Simulation summary

compound  symmetry  system  method  remark  E_f [eV/atom]  measured
FeSnPb2O6  R-3  R-3 order with 0% unlike pairs  HSE06  doubtful: it includes the strain energy of another functional's geometry  -1.3  -
SrSnS2  Amm2  -  mBEEF  -  -1.4  -
Sn2TaSe4Te2  P3m1, no. 156  -  LAK  doubtful: it includes the strain energy of another functional's geometry  -0.1  -
HCdOF  Pmn21  -  r²SCAN  -  -1.7  -
SnGe3STeSe2  Aem2, no. 39  -  PBEsol  doubtful: the cell's symmetry or starting geometry may have kept it from a lower structure  -0.2  -
IrPt4Al5  P4/mmm, no. 123  -  LDA  -  -1.0  -
RuNi2Si4  R-3m, no. 166  -  r²SCAN  -  -0.3  -
CaAgS2  P4/mmm, no. 123  -  r²SCAN  -  -1.2  -
MgCdCu3Ga  P63mc, no. 186  -  MS0  -  -0.2  -
TaNbPt  P4/nmm  -  MS-B86bl  -  -0.4  -
Ag3AsSe3  R3c  -  MACE-MPA-0 (machine-learned potential)  -  -0.1  formation enthalpy -102 kJ/mol (at 298 K, by electromotive force measurements)
In5AlAs6  Pm  -  r²SCAN  -  -0.4  -
TiAlSe3  Pnma, no. 62  -  SevenNet-0 (machine-learned potential)  -  -0.9  -
Ir7Sn  Fm-3m, no. 225  -  r2SCAN+rVV10  doubtful: it includes the strain energy of another functional's geometry  0.0  -
SrAsP2  P-1, no. 2  -  PBEsol  -  -0.6  -
YFeC2  P4/nmm, no. 129  -  PET-OMat-S (machine-learned potential)  -  -0.3  -